C14H8Cl2 (P-1): theory against experiment

### Volume
| source | value | notes |
|---|---|---|
| r²SCAN+rVV10 | 10.41 Å³/atom | calculated |
| measured | 11.11 Å³/atom | 293 K, diffraction |